Computed values

When ordered Zr$_{0.4}$Ti$_{0.6}$N in C2/m is calculated with MACE-MPA-0 (machine-learned potential), the polycrystalline shear modulus in the Voigt-Reuss-Hill approximation is 126.5 GPa, the Young's modulus E in the Hill approximation is 322.3 GPa, the VRH Poisson's ratio is 0.275, the longitudinal wave velocity of the polycrystalline aggregate is 8.153 km s⁻¹, the S-wave velocity of the polycrystalline material is 4.545 km s⁻¹ and the Θ$_D$ (elastic) is 682.8 K.
When alpha-CuGaO$_2$ is calculated with MACE-MPA-0+D3(BJ) (machine-learned potential), the mean atomic volume is 11 Å³/atom. Experiment gives it a volume of 11.32 Å³/atom (diffraction).
When CoPt2Ni in Cmmm (-0.75% biaxial strain in the (100) plane) is calculated with PBEsol (remark: not the ground state), the first-shell Pt bond distance (max.) is 2.695 Å and the strain component in the direction normal to (100) is 0.635 %.
When MgTiO$_3$ in R3m is calculated with PBEsol+U, the lowest zone-center optical phonon frequency (negative if imaginary) is -111.6 1/cm.